Computed values

When face-centered cubic Ru is calculated with GGA-PBEsol, the average volume per atom is 13.5 A^3/atom. Experiment gives Ru (P63/mmc) a volume of 13.57 Å³/atom (diffraction). We ran PET-MAD-S 1.6 (machine-learned potential) on ordered ZnSe0.4Te0.6 [R3m] and found that its average volume per atom is 26.2 A^3/atom. We ran CHGNet 0.3.0+D3(BJ) (machine-learned potential) on ordered W0.75Mo0.25Se2 [Imm2] (under biaxial strain of -0.5% in the (001) plane) and found that its average volume per atom is 19.8 A^3/atom. We ran GGA-PBE on CaCoTlIn3 [Pmma] and found that its average volume per atom is 23.4 A^3/atom. When Pb3ZrTi2O9 [Pmm2] (under biaxial strain of +2% in the (001) plane) is calculated with r²SCAN, the average volume per atom is 13.7 A^3/atom. We ran MACE-MPA-0 (machine-learned potential) on Ca2GaSbO6 [P4/mmm] and found that its average volume per atom is 12.4 A^3/atom. We ran SevenNet-l3i5 (machine-learned potential) on Zr2Fe3Ga [P63/mmc] (+1.6% biaxial strain in the (10-10) plane) and found that its average volume per atom is 15.2 A^3/atom. When NbMoS3Se [P3m1] (-1% [1-100] uniaxial strain) is calculated with PBE+D3(BJ), the average volume per atom is 18.4 A^3/atom.